First-principles data

Calculations on the point defect As$_{\mathrm{N}}$ in c-boron nitride (1-in-27 replacement) with GFN1-xTB (tight binding) yield a calculated width of the largest electronic gap close to E$_{F}$ of 8.274 eV and a calculated E$_{gap}$ (HOMO-LUMO) of 8.274 eV. As measured, undoped BN (cubic, F-43m) has a band gap of 6.4 eV.

Calculations on HInO$_{2}$ [Pmn2$_{1}$, #31] with HSE06@PBE yield a calculated width of the largest electronic gap close to E$_{F}$ of 3.213 eV and a calculated E$_{gap}$ (HOMO-LUMO) of 3.213 eV. Experimentally, HInO2 (Pmn21) has an optical gap of 3.7 eV (at an unstated temperature, by diffuse reflectance, on a powder).